Compound & Space group & System & Functional & Remark & Result & measured \\
\hline
Cs3Rb2AuSbAs & R3m & - & MS0 & - & computed band gap 1.4 eV & - \\
HfSn$_{2}$Se$_{6}$ & R$\bar{3}$ & -1% biaxial strain in the (0001) plane & HSE06+D3 & - & computed band gap 1.1 eV & - \\
Sr2LaNbO6 & C2/m & - & r²SCAN & - & computed smallest direct gap 3.898 eV & - \\
Rb$_{2}$AuI$_{3}$Br$_{2}$ & P$\bar{1}$ & - & HSE & - & computed smallest direct gap 0.697 eV & - \\
Fe2CoNi & P4/mmm & -3% biaxial strain in the (110) plane & GGA-PBEsol & - & magnetic moment 1.9 μB/atom & - \\
ZrSe$_{2}$ & R$\bar{3}$m & - & PBEsol0 & - & computed smallest direct gap 2.473 eV & ZrSe2 (P-3m1): smallest direct gap 1.61 eV \\
C$_{12}$H$_{10}$Cl$_{2}$ZnN$_{2}$O$_{4}$ & P$\bar{1}$ & -1.5% uniaxial strain along [100] & r²SCAN+D3(BJ) & - & volume 10 Å³/atom & - \\
N & Cmcm & at 4.5 GPa & QSGW & - & computed smallest direct gap 13.29 eV & N2 (Pa-3): optical gap 8.5 eV (film, 6 K, VUV absorption) \\
VNi$_{5}$ & C2/m & - & GGA-PBEsol & - & lowest optical phonon at the zone centre (negative if imaginary) 183.1 cm⁻¹ & - \\
HfSnO$_{4}$ & P$\bar{4}$m2 & - & GW (G₀W₀@PBE) & - & computed band gap 3.2 eV & - \\
Na3Mn2BiO6 & C2/m & - & HSE & - & computed band gap 2.3 eV & - \\
In$_{2}$Ga$_{5}$PSb$_{6}$ & R3m & at 1 GPa & r²SCAN & - & lattice constant a 4.330 Å; lattice constant c 74.59 Å; density 5.511 g/cm³; mean distance to the nearest neighbour 2.615 Å; shortest distance from Sb to its first shell of neighbours 2.633 Å; longest distance from Sb to its first shell of neighbours 2.802 Å & - \\
SrPdIn$_{3}$Ga & Cm & - & r²SCAN & - & density of states within about 0.4 eV of the Fermi level 0.363 states/eV per atom & - \\
HfZrPdS6 & P1 & -2% biaxial strain in the (010) plane & SevenNet-l3i5+D3(BJ) (machine-learned potential) & - & energy relative to the unstrained cell 7.712 meV/atom; mean in-plane stress, positive in tension -3.104 GPa & - \\
La2Se2HF & P-6m2 & - & r²SCAN & - & hole mass (harmonic mean over directions) 1.012 m_e; shear modulus (Hill average) 47.95 GPa; Young's modulus (Hill average) 119.9 GPa; elastic constant C11 157.7 GPa; elastic constant C12 62.48 GPa & - \\
In2B3N5 & I-4m2 & at 8 GPa & LAK & doubtful & hole mass (harmonic mean over directions) 0.589 m_e & - \\